{"compound": "delafossite CuInO2", "space_group": "R-3m", "system": "(11-20) surface, 6.7 Å film", "method": "CHGNet 0.3.0 (machine-learned potential)", "surface energy per unit area [J m-2]": 0.50}
{"compound": "(11-20) trigonal Al2PAs surface", "space_group": "P3m1", "system": "15.7 Å film", "method": "HSE06@PBE", "ionization potential (IP) [eV]": 5.83}
{"compound": "HfZr3N4", "space_group": "Pm-3m", "method": "r2SCAN meta-GGA", "mass density [g cm⁻³]": 8.850, "average nearest-neighbor distance [Å]": 2.284, "lattice parameter a [Å]": 4.569, "average bond length from Zr to its 6 closest atoms [Å]": 2.284, "average bond length from Hf to its 6 closest atoms [Å]": 2.284}
{"compound": "rhombohedral Sn3Si5", "space_group": "R3m", "system": "neutral Si vacancy defect (Vac_{Si}) (site 5 of 5), 32-atom cell, Si-rich", "method": "DFT (PBE)", "E_form [eV]": 1.29}
{"compound": "Co", "system": "(0001) film, about 12 Å thick, with Ru for the outermost Co", "method": "DFT (PBEsol)", "net magnetic moment μ [μB per atom]": 0.92}
{"compound": "alpha-SnO", "system": "ultrathin sheet, 3 layers", "method": "vdW-DF-cx", "computed band-gap energy [eV]": 0.51, "experimental value": "SnO (P4/nmm): optical gap 4.2 eV (nanostructure, 1 layer, electron energy-loss onset)"}
{"compound": "(010) monoclinic W3Ge2Si4 surface", "space_group": "C2/m", "system": "4.6 Å film", "method": "SCAN", "vacuum work function [eV]": 4.76}
{"compound": "YAlO3", "system": "slab cut parallel to the (11-20) plane, about 8 Å thick (on the ordered crystal's own axes), with Se for the outermost O", "method": "DFT (PBEsol)", "electron affinity (EA) [eV]": 4.39}
{"compound": "(0001) hexagonal PbTi3 surface", "space_group": "P6_3/mmc", "system": "4.7 Å film", "method": "DFT-LDA", "average nearest-neighbor distance [Å]": 2.703, "slab thickness between the outermost nuclei [Å]": 3.172, "min. internuclear distance [Å]": 2.607}
{"compound": "monoclinic AlB3N2P2", "space_group": "Cm", "system": "ultrathin sheet, 1 layer", "method": "HSE06@PBE", "electron affinity (EA) [eV]": 3.26}
{"compound": "Ni4GeSi", "system": "slab cut parallel to the (010) plane, about 10 Å thick (on the ordered crystal's own axes), with Ti for the outermost Ge", "method": "DFT (PBEsol)", "average nearest-neighbor distance [Å]": 2.304, "geometric thickness (center to center of the outermost atoms) [Å]": 9.142, "minimum distance d_min from a substitution site to any atom in the rest of the slab [Å]": 2.358}
{"compound": "trigonal ZrN", "space_group": "P-3m1", "system": "C on the N site (C_{N}), 1 in 18", "method": "SCAN", "remark": "doubtful: it includes the strain energy of another functional's geometry", "substitution energy [eV]": 1.81}